formula	space group	method	average volume per atom [Å³/atom]	experimental value
monoclinic AlNbO4	C2/m	DFT-PBE	12.1	-
rh-indium sesquioxide	-	DFT (r2SCAN)	12.8	volume = 12.61 Å³/atom (diffraction)
CuAu-ordered AlGaAs2	P-4m2	DFT-PBE	23.6	-
Hf2GaAl	Cmmm	DFT-PBE	18.7	-
barium lanthanum chloride BaLa₂Cl₈	C2/m	PET-OMat-S (machine-learned potential)	27.8	-
Mn (elemental manganese)	Fm3̄m	MACE-MPA-0 (machine-learned potential)	11.3	Mn (I-43m): volume = 12.20 Å³/atom (diffraction)
wurtzite gallium mononitride	-	SevenNet-0 (machine-learned potential)	11.7	volume = 11.52 Å³/atom (diffraction)
ordered LuSi₂Ta₀.₅Nb₀.₅O₈	P4̄m2	MACE-MPA-0 (machine-learned potential)	11.1	-
pretulite (scandium(III) phosphate)	-	PET-OMAD-S (machine-learned potential)	10.5	volume = 10.43 Å³/atom (diffraction)
Cd₂NF	R3̄m	AM05	14.4	-
V₃S₄ (trivanadium tetrasulfide)	P6₃/m	PET-OMat-S (machine-learned potential)	16.7	volume = 16.99 Å³/atom (295 K, diffraction)
C₄Si	R3̄m	non-SCC DFTB+LJ (tight binding)	8.2	-